First-principles data

WSSe (space group P-3m1), -1.5% uniaxial strain along [11-20] / optB88-vdW / average volume per atom 19.7 Å³/atom
altaite (PbTe), at 1.5 GPa / HSE06@PBE / theoretical band gap E_g 0.91 eV; vs lab value: PbTe (rock salt, Fm-3m) at ambient pressure: band gap 0.19 eV (4 K, earlier experiment)
VC (space group Fm-3m), on the lattice of TaC / DFT (PBEsol) / mean NN distance 2.220 Å / ⟨d⟩ from the V site to its 6 NNs 2.220 Å
anti-K2NiF4-type Sr₄P₂O / SevenNet-0 (machine-learned potential) / incompressibility 50 GPa